compound  space group  case  method  remark  result  experimental value
(100)-oriented CaPd2As2 surface  I4/mmm  8.6 Å film  DFT (PBEsol)  -  γ_surf 0.9 J/m2  -
TiSi  Cmmm  (100) surface, 14.5 Å film  DFT (PBEsol)  -  γ_surf 1.8 J/m2  -
MoCo2B4  -  slab cut parallel to the (001) plane, about 12 Å thick  WC  -  density of states within about 0.2 eV of the Fermi energy 0.407 states/eV per atom  -
NaLi3Cr2O8  C2/m  -  PET-OMAD-S (machine-learned potential)  -  cell volume per atom 11 Å³/atom  -
(10-10)-oriented cobalt trifluoride surface  R-3c  5.9 Å film  DFT (PBE)  not the ground state  mean nearest-neighbour (NN) spacing 1.810 Å; height difference between the highest and lowest nuclei in the film 6.317 Å; shortest interatomic distance d_min 1.733 Å  -
beta-SrSi2  I41/amd  -  r2SCAN meta-GGA  -  density of states within about 0.4 eV of the Fermi energy 0.285 states/eV per atom  -
spinel Lu2CdSe4  -  neutral cadmium on the lutetium site, 28-atom cell, from the pure elements  DFT (PBEsol)  doubtful  formation energy E_f 4.6 eV  -
(110)-oriented alpha-LiBi surface  -  14.1 Å film  AM05  doubtful  γ_surf 0.5 J/m2  -
SnSi4C5  R3m  neutral carbon vacancy (site 4 of 5), 40-atom cell, from the pure elements  DFT (PBEsol)  -  formation energy E_f -0.1 eV  -
Mg5Zn2O7  C2/m  neutral oxygen vacancy (next to 5 Mg and 1 Zn), 56-atom cell  r2SCAN meta-GGA  -  average outward displacement of the defect's nearest neighbors -0.016 Å; largest host-atom relaxation distance 0.471 Å  -
Nb  Im-3m  V substituting for Nb, 1 in 32  PET-MAD-S 1.6 (machine-learned potential)  -  substitution energy 0.1 eV  -
AlNbN2  R-3m  -  DFT-LDA  doubtful  Fermi-surface average of vF 4.728 10⁵ m/s  -
ZrTiW12  Cmmm  -  DFT (PBEsol)  -  computed electronic band gap 0.0 eV  -
HfTaNb2N4  P3m1  neutral niobium vacancy (site 2 of 2), 32-atom cell  AM05  -  density of states within about 0.4 eV of the Fermi energy 0.293 states/eV per atom  -
4H-niobium diselenide  P-6m2  atomically thin sheet, 1 layer  optB88-vdW  doubtful: it includes the strain energy of another functional's geometry  heat of formation -0.8 eV atom⁻¹  -
double perovskite K2AgSbCl6  -  -  revPBE+D3(BJ)  -  cell volume per atom 30 Å³/atom  -
Pt2Al3  P-3m1  -  DFT (PBE)  -  density of states within about 0.4 eV of the Fermi energy 0.192 states/eV per atom  -
(100)-oriented CaFe2P2 surface  I4/mmm  7.6 Å film  DFT (PBEsol)  -  total magnetic moment per atom 0.1 Bohr magnetons per atom  -
(0001)-oriented bismuth oxide surface  R-3c  9.2 Å film  DFT (PBE)  doubtful: it includes the strain energy of another functional's geometry  γ_surf 0.2 J/m2  -
In4AsSb3  P-4m2  neutral arsenic vacancy, 32-atom cell  DFT (PBE)  -  average outward displacement of the defect's nearest neighbors 0.075 Å; largest host-atom relaxation distance 0.668 Å  -
GaAlS3  C2/m  -  PET-OMAD-S (machine-learned potential)  -  compression modulus 77 GPa  -
orthorhombic germanium monosulfide  -  -  rev-vdW-DF2  -  computed electronic band gap 1.1 eV  band gap 1.77 eV (B16)
In2PSb  R3m  -  DFT (PBEsol)  doubtful: it includes the strain energy of another functional's geometry  heat of formation -0.1 eV atom⁻¹  -
Hf3S2Se2Te2  -  neutral tellurium vacancy in a sheet, 27-atom cell  DFT (PBE)  -  density of states within about 0.4 eV of the Fermi energy 0.306 states/eV per atom  -
(111)-oriented gold surface  Im-3m  17.8 Å film  WC  doubtful: it includes the strain energy of another functional's geometry  γ_surf 1.2 J/m2  Au (Fm-3m): mean surface energy 1.41 J/m² (at melting point, in vacuum, zero creep)
PbGeF4  P21  -  rVV10  -  cell volume per atom 16 Å³/atom  -
MoSSe  P63mc  atomically thin sheet, 2 layers  DFT-LDA  -  computed electronic band gap 0.9 eV  MoSSe (P3m1): optical gap 1.78 eV (film, 1 layer, 0 K, photoluminescence of the neutral exciton)
SiC3  P-4m2  -  DFT (PBEsol)  doubtful: the cell and its end members may not have kept one structure  alloy formation energy referenced to the Fd-3m phases of carbon and silicon 407.4 meV atom⁻¹  -
Ga3AlSb4  Cm  neutral gallium on the aluminum site (site 1 of 2), 32-atom cell, from the pure elements  DFT (PBEsol)  -  formation energy E_f 0.0 eV  -
(100)-oriented FeNiB2 surface  Pmn21  6.1 Å film  DFT (PBE)  doubtful  mean nearest-neighbour (NN) spacing 1.927 Å; height difference between the highest and lowest nuclei in the film 4.661 Å; shortest interatomic distance d_min 1.787 Å  -
Ag  -  (0001) film, about 7 Å thick, with Ni for the outermost Ag  RPBE  -  density of states within about 0.2 eV of the Fermi energy 2.335 states/eV per atom; spin polarization near the Fermi level -83.84 %; maximum local spin moment 0.697 Bohr magnetons  -
TaSiAs  P4/nmm  -  PET-OMAD-S (machine-learned potential)  -  cell volume per atom 16 Å³/atom  volume 16.03 Å³/atom (diffraction)